DFT results

| compound | space group | functional | remark | net spin moment [μ_B/atom] | experiment |
|---|---|---|---|---|---|
| LiGaSb2 | Pca21 | r2SCAN+rVV10 | - | 0.00 | - |
| Na3BaNiBi5 | P4/nmm | r2SCAN+rVV10 | - | 0.00 | - |
| zincblende magnesium selenide | - | r2SCAN+rVV10 | - | 0.00 | - |
| tetragonal Zn10GeSi8As16Te4 | I-4 | r2SCANh | - | 0.00 | - |
| monoclinic CrVO2(OH)2 | Pm | r2SCAN+rVV10 | - | 0.00 | - |
| Fe2TiO5 | P-1 | r2SCAN+U | - | 0.00 | - |
| Ti5GeN4 | P63/mmc | r2SCAN | - | 0.00 | - |
| K2Cr3Hf4Si3O24 | C2 | r2SCAN | - | 0.00 | - |
| monoclinic AgCuSb2Se4 | P21/c | r2SCAN | - | 0.00 | - |
| Cu2Au2TiS4 | P42/mcm | r2SCAN+rVV10 | - | 0.00 | - |
| TaNb3C4 | Cmmm | r2SCAN | - | 0.00 | - |
| triclinic La3CBr6 | P-1 | r2SCAN | - | 0.00 | - |
| 3R-lithium titanium disulfide | - | r2SCAN | - | 0.00 | - |
| monoclinic Fe5O8 | Cc | r2SCAN+U | - | 0.00 | - |
| monoclinic CsNdCuTe3 | P21/m | optB86b-vdW | 4f moments left out | 0.00 | - |
| Hf2S | P63/mmc | rev-vdW-DF2 | - | 0.00 | - |
| tetragonal zirconium germanate | I41/a | HSE06 | - | 0.00 | - |
| BaFeO3 | I4/mmm | r2SCAN | - | 0.80 | BaFeO3 (cubic perovskite, Pm-3m): saturation moment per atom 0.7 μB (powder, in a saturating field, magnetisation) |
| monoclinic Na2ZnSiS4 | Pc | r2SCAN+rVV10 | - | 0.00 | - |
| hexagonal Sc2Be3Zn | P63/mmc | r2SCAN | - | 0.00 | - |
| Zn4Ta2O9 | P-3c1 | HSE06 | - | 0.00 | - |
| tetragonal TlGa5Te8 | I-4m2 | r2SCAN+rVV10 | - | 0.00 | - |
| AlCH | P4/nmm | r2SCAN+rVV10 | - | 0.00 | - |
| hexagonal ordered MgSe0.75S0.25 | P63/mmc | r2SCAN+rVV10 | - | 0.00 | - |